DFT results

Calculations on ScAlN2 (P3m1) (at 5 GPa) with PET-OMat-S (machine-learned potential) yield a mean lattice thermal conductivity at 300 K of 65.24 W/(m K), a lattice thermal conductivity across the c axis at 300 K of 68.35 W/(m K), a lattice thermal conductivity along the c axis at 300 K of 59.02 W/(m K) and a mean lattice thermal conductivity at 300 K with a single isotope of each element of 65.27 W/(m K).
Calculations on ScPdGa (Cmcm) with GGA-PBEsol yield a density of states within about 0.2 eV of the Fermi level of 0.445 states/eV per atom, a shear modulus (Hill average) of 49.14 GPa, a Young's modulus (Hill average) of 129.4 GPa, a Drude plasma energy (mean over directions) of 3.674 eV, a resistivity times mean free path, ρλ (mean over directions) of 18.77 10⁻¹⁶ Ω m² and a Poisson's ratio (Hill average) of 0.317.
Calculations on Mg4SSe3 (Pm-3m, No. 221) (-1.5% uniaxial strain along [001]) with r²SCAN yield a density of 3.892 g/cm³, a mean distance to the nearest neighbour of 2.660 Å, a shortest distance from Mg to its first shell of neighbours of 2.660 Å, a longest distance from Mg to its first shell of neighbours of 2.710 Å and a mean transverse strain of 0.358 %.
With r²SCAN, we obtain for AlZn2Y4Cd (R-3m, No. 166) a resistivity at 300 K of 47.8 μΩ cm.
With SCAN+rVV10, we obtain for CoAuP (F-43m, No. 216) a volume of 14.7 Å³/atom.
With r²SCAN, we obtain for InLu3C2F4 (Cm, No. 8) an electron effective mass of 0.51 m_e.
With r²SCAN, we obtain for Hg3S2Te (P63mc, No. 186) (remark: without LO-TO splitting) a highest zone-center phonon of 269 cm-1.
With WC, we obtain for NiPt7 (Fm-3m, No. 225) (-1% biaxial strain in the (001) plane) (remark: doubtful) a magnetic moment of 0.25 μB/atom.
Calculations on 8H-ZnS with GW (G₀W₀@r2SCAN) yield a calculated band gap of 3.65 eV. In the lab, it shows a band gap of 3.83 eV (8H).
Calculations on HfZrMoIr (P4mm) with MS-B86bl yield a density of states within about 0.2 eV of the Fermi level of 0.839 states/eV per atom and a mean Fermi velocity of 3.279 10⁵ m/s.
With HSE06+BSE, we obtain for CaSnO3 (Imma) a refractive index at 589 nm with excitons of 2.022.
With SCAN+rVV10, we obtain for C54 TiSi2 (-1.2% uniaxial strain along [001]) (remark: doubtful) an energy relative to the unstrained cell of 2.205 meV/atom.
Calculations on Sn2GaZnBa (I-4m2, No. 119) with r²SCAN yield a volume of 26.9 Å³/atom.
With r2SCAN+D3(BJ)-ATM, we obtain for Sr2CaRuSe6 (I4/m) a density of states within about 0.2 eV of the Fermi level of 0.209 states/eV per atom.
With HSE, we obtain for SnAg2BeTe4 (I-4, No. 82) a volume of 30.3 Å³/atom.
With LDA, we obtain for Pt2TiCaGe (I-4m2, No. 119) a formation energy of -0.87 eV/atom.
Calculations on HfTiZr4N6 (P3m1, No. 156) with GGA-PBEsol yield a lowest optical phonon at the zone centre (negative if imaginary) of 85.30 cm⁻¹, a resistivity from phonons at 300 K (in the basal plane) of 15.85 μΩ cm, a resistivity from phonons at 300 K (along c) of 17.75 μΩ cm, an electron-phonon coupling constant λ of 0.683 and an electrons' mean free path at 300 K of 5.166 nm.
Calculations on Ni2PdRuSi2 (P4mm, No. 99) with r²SCAN yield a density of 8.620 g/cm³, a mean distance to the nearest neighbour of 2.329 Å, a lattice constant a of 3.471 Å, a lattice constant c of 6.093 Å and a mean distance from the Ru site to its 13 nearest neighbours of 2.748 Å.
With r2SCAN+rVV10+SOC, we obtain for ThK2Cl4IBr (Cm, No. 8) a calculated band gap of 4.17 eV.
With PBEsol+D3(BJ), we obtain for BiCu4 (I4/m, No. 87) a density of states within about 0.2 eV of the Fermi level of 0.311 states/eV per atom.
Calculations on HgCd3S4 (P3m1, No. 156) with RS-DDH yield a calculated band gap of 1.67 eV.
With GGA-PBEsol, we obtain for Al4AsS3 (I4/mmm, No. 139) (+2.4% uniaxial strain along [001]) a lowest optical phonon at the zone centre (negative if imaginary) of 31.68 cm⁻¹.
Calculations on Bi4Sb2S3 (P-3m1) (+2.25% biaxial strain in the (0001) plane) with PET-OMat-S+D3(BJ) (machine-learned potential) yield an energy relative to the unstrained cell of 5.774 meV/atom and a mean in-plane stress, positive in tension of 1.472 GPa.
With r2SCAN+rVV10, we obtain for Zr2HfNbSe8 (C2/m) (+2% biaxial strain in the (100) plane, other dimensions held) a calculated band gap of 0.00 eV.
Calculations on Rh2BaGeAs (Fmm2, No. 42) with PET-OMAD-S (machine-learned potential) yield a highest zone-centre vibration of the computed cell of 260.5 cm⁻¹.
Calculations on K2CN2 (C2/m) with MS0 yield a volume of 18.2 Å³/atom.
With HSE, we obtain for ZnNi2Sc3 (P4/mmm, No. 123) (-2.4% biaxial strain in the (100) plane) a volume of 16.3 Å³/atom.
Calculations on GeSi2 (Imma) (+1% uniaxial strain along [010]) with r²SCAN yield an energy relative to the unstrained cell of 1.010 meV/atom and a uniaxial stress, positive in tension of 1.613 GPa.
With r2SCAN+SOC, we obtain for Rh2Ir2YCa (Imm2, No. 44) a volume of 17.7 Å³/atom.
Calculations on CdLiAgO2 (P3m1, No. 156) (on the lattice of NaLiCdO2) with WC yield a density of states within about 0.2 eV of the Fermi level of 0.433 states/eV per atom.
Calculations on MoP (P-6m2, No. 187) (-1% biaxial strain in the (11-20) plane) with BLYP yield a volume of 15.1 Å³/atom. Experimentally, unstrained MoP (P-6m2) has a volume of 14.35 Å³/atom (diffraction).
Calculations on BiAuSr2O6 (C2/m, No. 12) (+1.6% biaxial strain in the (010) plane, other dimensions held) with HSE yield a calculated smallest direct gap of 2.950 eV.